Calculated properties

* Na2 Te7 [R3̄]: HSE calculated minimum direct band gap 0.68 eV, calculated SOC-corrected band gap 0.56 eV
* lanthanum cobaltite (LaCoO₃) [C2/c]: r²SCAN+U E_form -2.54 eV atom⁻¹ [expt.: LaCoO3 (R-3c): formation enthalpy -1232 kJ/mol (powder, 298.15 K, acid solution calorimetry)]
* Cr2 Ga1 O6 V1 [R3]: r²SCAN+rVV10 site magnetic moment (max.) 2.37 Bohr magnetons, volume magnetization μ_0M 0.24 T, magnetic energy difference ΔE = E_other − E_FM (lowest-energy other order) -32 meV per magnetic atom
* ScAlSi [Cmmm]: r²SCAN mean atomic volume 16.9 Å3/atom
* K2 Ni1 O3 [Cmcm]: r²SCAN+U E_form -1.18 eV atom⁻¹
* VCrBe4 [P-3m1]: r²SCAN B_0 128 GPa
* Bi2GeO4F2 [I4/mmm]: GGA-PBE mean atomic volume 12.5 Å3/atom
* N1 Se1 Ta1 [Pmmn]: r²SCAN+rVV10 E_compound − E_competing phases 71 meV atom⁻¹
* Cu1 Pd2 Pt1 [Imma]: r²SCAN net spin moment 0.00 μB/atom
* Fe1 Mg3 O4 [P1̄]: r²SCAN+U E_form -2.63 eV atom⁻¹
* YMgInCl6 [P312]: r²SCANh net spin moment 0.00 μB/atom
* Cl4 Co1 Cs5 F4 [Cmmm]: r²SCAN (remark: the magnetic order is undecided) site magnetic moment (max.) 3.02 Bohr magnetons, volume magnetization μ_0M 0.11 T
* Fe2 Se4 Sr1 [I4/m]: r²SCAN+rVV10 mean atomic volume 24.7 Å3/atom
* yttrium oxytungstate (Y₂WO₆) [Cm]: r²SCAN E_form -3.15 eV atom⁻¹ [expt.: Y2WO6 (P2/c): formation enthalpy -2929 kJ/mol, or -3.373 eV/atom]
* Ca1 Na2 O2 [Pbcn]: r²SCAN density ρ 2.58 g/cm^3, E_compound − E_competing phases 138 meV atom⁻¹, cohesive energy (E_coh) 3.95 eV atom⁻¹
* NbS4 [P2/m]: r²SCAN+rVV10 E_form -0.74 eV atom⁻¹
* Cs2MgH4 [I4/mmm]: r²SCANh E_form -0.33 eV atom⁻¹
* MgAl2Se4 [R-3m]: r²SCAN+rVV10 density ρ 3.90 g/cm^3, E_compound − E_competing phases 23 meV atom⁻¹, cohesive energy (E_coh) 4.00 eV atom⁻¹
* mercury(II) bromide iodide (HgIBr) [P2₁]: r²SCAN+rVV10 modulus of elasticity in shear 5 GPa, Young's modulus (Y) 13 GPa
* Hf1 O6 Sb1 Y1 [P312]: r²SCAN modulus of elasticity in shear 75 GPa, Young's modulus (Y) 193 GPa
* Bi2 Na1 O6 V1 [P2₁]: r²SCAN mean atomic volume 14.9 Å3/atom
* NaFe(SeO3)2 [P21/c]: r²SCAN net spin moment 0.00 μB/atom
* H7 La2 Mn1 [R3̄m]: GGA-PBE mean atomic volume 14.6 Å3/atom
* TaNiAl [Cmcm], no spin: r²SCAN+rVV10 density ρ 10.75 g/cm^3, cohesive energy (E_coh) 6.14 eV atom⁻¹, electronic DOS g(E_F) 0.742 per eV per atom
* Ag2NiCl4 [Cmmm]: GGA-PBE net spin moment 0.00 μB/atom
* GdBiCuO4 [Cmcm]: r²SCAN site magnetic moment (max.) 6.87 Bohr magnetons, volume magnetization μ_0M 0.00 T, magnetic energy difference ΔE = E_other − E_FM (lowest-energy other order) -48.1 meV per magnetic atom
* Cs2 S5 Si2 [I4̄2m], compare: structure: GGA-PBEsol PBEsol equilibrium volume 30.49 Å3/atom, PBEsol formation enthalpy ΔH_f at 0 K -1.031 eV atom⁻¹
* silicon dicarbodiimide (Si(CN₂)₂) [P4̄n2]: GGA-PBE E_form -0.16 eV atom⁻¹
* Au1 Cl1 Te2 [Cmcm]: r²SCAN+rVV10 E_form -0.23 eV atom⁻¹
* Fe1 Li1 P1 [P4/nmm], double counting: fixed, kelvin: 600: PBEsol+DMFT at 600 K with a fixed double counting magnetic-ion character at the poorer band edge in DMFT, set to 0 if gapless or if a wide band determines the gap 0.0 %
* F6 La1 Na1 Tl2 [C2/c]: r²SCAN+rVV10 mean atomic volume 17.7 Å3/atom
* Be1 H3 Li1 [Pnma]: r²SCAN density ρ 1.02 g/cm^3, E_compound − E_competing phases 115 meV atom⁻¹, cohesive energy (E_coh) 2.64 eV atom⁻¹